{"formula": "CdF₄Pb", "sg": "C2/m, monoclinic", "case": "in the PbCuF₄ lattice", "xc": "r2SCAN meta-GGA", "mean distance to the nearest neighbour [Å]": 2.252, "mean distance from the Cd site to its 4 nearest neighbours [Å]": 2.209}
{"formula": "C6H8N2O2", "sg": "P21/c", "case": "at 1 GPa", "xc": "HSE12s", "theoretical band gap [eV]": 3.18}
{"formula": "B₂Co₃Zn₂", "sg": "Cmmm, orthorhombic", "case": "spins antiparallel between neighbouring (100) planes", "xc": "HISS", "remark": "doubtful: the cell isn't fully relaxed", "volume [Å³ per atom]": 10.2}
{"formula": "Cd₂Pb₂S₃Se", "sg": "R3m, rhombohedral", "xc": "r2SCAN meta-GGA", "remark": "doubtful: it includes the strain energy of another functional's geometry", "energy of formation [eV per atom]": -0.66}
{"formula": "Co₂IrNi", "sg": "P4/mmm, tetragonal", "xc": "MACE-MPA-0 (machine-learned potential)", "volume [Å³ per atom]": 12.0}
{"formula": "S₄TaTe₄W₃", "sg": "Pm, monoclinic", "xc": "r2SCAN+D3(BJ)", "density of states within about 0.4 eV of the Fermi level [states/eV per atom]": 0.277}
{"formula": "C₁₄H₁₆Cu₂N₈S₄", "sg": "P1̄, triclinic", "xc": "r2SCAN+D3(BJ)", "longest distance from C to its first shell of neighbours [Å]": 1.439}
{"formula": "Ba₄O₈RuTi", "sg": "Cmmm, orthorhombic", "case": "-1% uniaxial strain parallel to [010]", "xc": "GGA-PBEsol", "net moment [μB per atom]": 0.14}
{"formula": "ilmenite cadmium metastannate", "sg": "R3̄, rhombohedral", "case": "+1.2% uniaxial strain parallel to [11̄00]", "xc": "HSE06 hybrid DFT", "mean transverse strain [%]": -0.424}
{"formula": "Y8Pd", "sg": "P-62m", "xc": "HSE06 hybrid DFT", "theoretical band gap [eV]": 0.00}
{"formula": "AsHgKLi", "sg": "R3m, rhombohedral", "xc": "HSE06 hybrid DFT", "remark": "doubtful: it includes the strain energy of another functional's geometry", "energy of formation [eV per atom]": -0.34}
{"formula": "tantalum(IV) sulfide (TaS₂)", "sg": "R3̄m, rhombohedral", "experiment": "TaS2 (Fmm2): volume = 35.06 Å³/atom (diffraction)", "xc": "rev-vdW-DF2", "volume [Å³ per atom]": 19.6}
{"formula": "CaCl₆NaSb", "sg": "P312, trigonal", "xc": "MACE-MPA-0+D3(BJ) (machine-learned potential)", "bulk modulus [GPa]": 21}
{"formula": "Co₂Mg₂Si₃", "sg": "C2/m, monoclinic", "xc": "GGA-PBEsol", "energy of formation [eV per atom]": -0.45}
{"formula": "Ba3In2O6", "sg": "I4/mmm", "experiment": "volume = 17.29 Å³/atom (diffraction)", "xc": "vdW-DF2", "volume [Å³ per atom]": 18.8}
{"formula": "C4H5F2NO2", "sg": "P21/c", "case": "at 1.5 GPa", "xc": "r2SCAN+D3(BJ)", "remark": "doubtful", "hole mass (harmonic mean over directions) [m_e]": 7.305}
{"formula": "ScPd5As", "sg": "P4/mmm", "xc": "HSE06 hybrid DFT", "energy of formation [eV per atom]": -0.92}
{"formula": "indium(I) selenide (In₂Se)", "sg": "C2/m, monoclinic", "xc": "r2SCAN-L", "density of states within about 0.2 eV of the Fermi level [states/eV per atom]": 0.215}
{"formula": "Y3PdNiCuSi3", "sg": "P-6", "xc": "GGA-PBEsol", "density of states within about 0.2 eV of the Fermi level [states/eV per atom]": 0.318}
{"formula": "zinc sulphide (ZnS)", "sg": "P3m1, trigonal", "case": "-2% (101̄0) biaxial strain", "experiment": "unstrained ZnS (4-layer polytype, P63mc): volume = 19.81 Å³/atom (diffraction)", "xc": "GGA-PBEsol", "volume [Å³ per atom]": 18.8}
{"formula": "Cl₆CoTi", "sg": "R3̄, rhombohedral", "xc": "SevenNet-l3i5 (machine-learned potential)", "lowest optical phonon at the zone centre (negative if imaginary) [cm⁻¹]": 76.52}
{"formula": "AlAsIn₂P₂", "sg": "Cm, monoclinic", "xc": "GGA-PBEsol", "energy of formation [eV per atom]": -0.30}
{"formula": "CaFeOTe", "sg": "P2₁/m, monoclinic", "xc": "GGA-PBEsol", "volume [Å³ per atom]": 19.4}
{"formula": "CrPt₃", "sg": "P6₃/mmc, hexagonal", "case": "moments alternating up-down-up-down", "experiment": "CrPt3 (Cu3Au type, Pm-3m): saturation moment per atom = 0.545 μB (0 K, ordered state)", "xc": "AM05", "net moment [μB per atom]": 0.00}
{"formula": "Cu₂HgS₄Ti", "sg": "I4̄2m, tetragonal", "case": "uniaxial ε_[100] = +2.25%, ε⊥ = 0", "xc": "PBE0", "theoretical band gap [eV]": 1.94}
{"formula": "Cs2NaSbClF5", "sg": "I4mm", "xc": "PET-OMat-S+D3(BJ) (machine-learned potential)", "shear modulus (Hill average) [GPa]": 12.10, "Young's modulus (Hill average) [GPa]": 31.84, "elastic constant C11 [GPa]": 59.50, "elastic constant C12 [GPa]": 9.35, "elastic constant C13 [GPa]": 15.06, "elastic constant C33 [GPa]": 61.62}
{"formula": "CuTa₅", "sg": "P4/mmm, tetragonal", "xc": "GGA-PBEsol", "volume [Å³ per atom]": 16.7}
{"formula": "Ag₂AlY", "sg": "Fm3̄m, cubic", "xc": "HSE03", "volume [Å³ per atom]": 19.9}
{"formula": "ZrSeTe", "sg": "C2/m", "case": "+1.6% uniaxial strain along [010], other dimensions held", "xc": "SOGGA", "density of states within about 0.2 eV of the Fermi level [states/eV per atom]": 0.139}
{"formula": "HfS₃Se₃Zr₂", "sg": "R3, rhombohedral", "case": "-1.5% uniaxial strain parallel to [112̄0]", "xc": "PET-MAD-S 1.6+D3(BJ) (machine-learned potential)", "volume [Å³ per atom]": 23.7}
{"formula": "Co7CuN2", "sg": "P4/mmm", "xc": "GGA-PBEsol", "energy of formation [eV per atom]": -0.04}
{"formula": "Ba₃Fe₂GeO₉", "sg": "P3̄m1, trigonal", "xc": "r2SCAN meta-GGA", "net moment [μB per atom]": 0.54}